| Compound | Symmetry | System | Method | Remark | Result | expt. |
|---|---|---|---|---|---|---|
| ZnBeTe2 | R3m | (11-20) surface | r2SCAN+rVV10 | - | surface energy 0.45 J/m2 | - |
| Nb3Te2Br4 | P-1 | - | r2SCAN+D4 | - | shear modulus 20 GPa; Young's modulus 48 GPa | - |
| rhombohedral Sc3AlO6 | R-3 | - | r²SCAN | - | static permittivity behind the polarons 13.2; mean energy of the longitudinal polar phonons 90 meV | - |
| triclinic Sr7LaMn8Se8O48 | P1 | - | r2SCAN+U | the magnetic order is undecided | largest atomic moment 3.31 μB | - |
| cubic NbPtAl | F-43m | compare: mixture | RPBE | - | band gap in RPBE 0.16 eV | - |
| pyrochlore scandium disilicate | Fd-3m | - | r²SCAN | - | shear modulus 165 GPa; Young's modulus 410 GPa | Sc2Si2O7 (beta (type C), C2/m): Young's modulus 229 GPa (ceramic, 300 K, nanoindentation) |
| trigonal Li4Ba3SrAs4 | P-3m1 | - | r²SCAN | - | computed least direct gap 1.37 eV; computed band gap with spin-orbit coupling 1.23 eV | - |
| Be3ReO2(OH)N2 | Pm | - | HSE | - | computed least direct gap 3.09 eV | - |
| trigonal Ti8P9 | P-3m1 | - | r²SCAN | - | energy of formation -1.20 eV/atom | - |
| orthorhombic Bi2MgSe4 | Imma | - | r²SCAN | - | volume 27.3 Å³/atom | - |
| monoclinic gallium(III) sulfide | Cc | - | DD-r2SCANH with spin-orbit coupling | - | computed band gap 3.52 eV | optical gap 3.44 eV (α, monoclinic) |
| schafarzikite-type NiSb2O4 | - | - | r2SCAN+U | - | energy of formation -1.45 eV/atom | - |
| NbW2B | Cmcm | (041) surface | GGA-PBEsol | - | surface energy 3.93 J/m2 | - |
| tetragonal La3CoGa2 | P4/mmm | - | r²SCAN | - | net moment 0.00 μB/atom | - |
| tetragonal Ti4WGe3 | I4/mcm | (211)-oriented surface | r²SCAN | - | work function 4.28 eV | - |
| Cs2Mo2O7 | P-1 | - | r²SCAN | - | volume 22.0 Å³/atom | Cs2Mo2O7 (P21/c): volume 19.39 Å³/atom (293 K, diffraction) |